We ran LDA on ordered GaTe0.5Se0.5 in P-6m2, hexagonal (remark: doubtful: the gap is so narrow that the bands may be crossed or inverted) and found that its calculated direct gap Eg,dir is 0.064 eV. In experiments on GaTe0.5Se0.5 (alloy, monoclinic, C2/m), the band gap is 1.8 eV (nanostructure, photoluminescence).
We ran r2SCAN on ordered Ge1.5SnSi0.5N4 in Pm, monoclinic and found that its calculated direct gap Eg,dir is 1.901 eV.
When rock-salt TlCl in Fm-3m is calculated with HSEsol, the calculated direct gap Eg,dir is 2.823 eV. In experiments on TlCl (CsCl structure, Pm-3m), the smallest direct gap is 3.41 eV (4.2 K, X6+ to X6-).
We ran rev-vdW-DF2 on ordered W0.75Mo0.25SeTe in P3m1, trigonal and found that its calculated direct gap Eg,dir is 0.634 eV.
When Ruddlesden-Popper Sr2ZrO4 in I4/mmm (-2.4% uniaxial strain along [001]) is calculated with WC, the calculated direct gap Eg,dir is 3.077 eV.
We ran HSEsol on tin dioxide in Pbca, orthorhombic (on the lattice of TiO2) and found that its calculated direct gap Eg,dir is 3.043 eV. Experiment gives unstrained SnO2 (rutile, P42/mnm) a band gap of 3.8 eV (powder, UV-vis-NIR diffuse reflectance).
When rutile hafnium oxide (-1% uniaxial strain along [100]) is calculated with PBEsol, the calculated direct gap Eg,dir is 3.901 eV. In experiments on unstrained HfO2 (monoclinic, P21/c), the smallest direct gap is 5.61 eV (powder, 300 K, diffuse reflectance).
When ordered Zn0.5Hg0.5La2Se4 in I-4, tetragonal (+1% biaxial strain in the (001) plane) is calculated with PBE, the calculated direct gap Eg,dir is 1.473 eV.